Simulation summary

According to SevenNet-0 (machine-learned potential), Sc4PAsBi2 (No. 10) has a volume of 23.3 Å^3/atom.

According to SevenNet-l3i5 (machine-learned potential), Nb2WAl3 (No. 166) has a volume of 16.4 Å^3/atom.

According to DFT (r2SCAN), Zn7S3Te4 (No. 44) has a volume of 24.4 Å^3/atom.

According to hybrid DFT (HSE06), Nb4Mn (No. 87) (+2% (001) biaxial strain) has a volume of 16.8 Å^3/atom.

At the r²SCAN-L level, Zn2CdSe2Te (Cmc21) shows a volume of 26.6 Å^3/atom.

At the DFT (PBEsol) level, CuGa5Te8 (No. 111) shows a volume of 29.3 Å^3/atom.

According to rev-vdW-DF2, MgTe (No. 166) has a volume of 33.0 Å^3/atom. When MgTe (P63mc) is measured, the volume is 32.42 Å³/atom (diffraction).

At the PET-MAD-S 1.6 (machine-learned potential) level, MgHg2Zn2Se5 (No. 119) shows a volume of 26.1 Å^3/atom.

At the hybrid DFT (HSE06) level, Ba2FeO2F2 (No. 139) shows a volume of 17.3 Å^3/atom.

According to hybrid DFT (HSE06), HfTiMnIr (No. 99) has a volume of 15.1 Å^3/atom.

According to PET-OMat-S (machine-learned potential), Cd3Zn2Te5 (No. 160) (ε_[11-20] = +1.5%, uniaxial) has a volume of 33.8 Å^3/atom.

At the DFT (r2SCAN) level, Y3Ru2Cd (No. 123) shows a volume of 21.8 Å^3/atom.

According to rev-vdW-DF2, MgCoGe (No. 129) (-0.75% (001) biaxial strain) has a volume of 15.3 Å^3/atom.

According to AM05, RbCs2As (No. 225) has a volume of 42.3 Å^3/atom.

According to r²SCAN+D3(BJ), MgPt3S8 (No. 166) has a volume of 18.9 Å^3/atom.

At the PET-OMAD-S (machine-learned potential) level, YLu3Zr2P6 (No. 38) (+1.5% (010) biaxial strain) shows a volume of 20.1 Å^3/atom.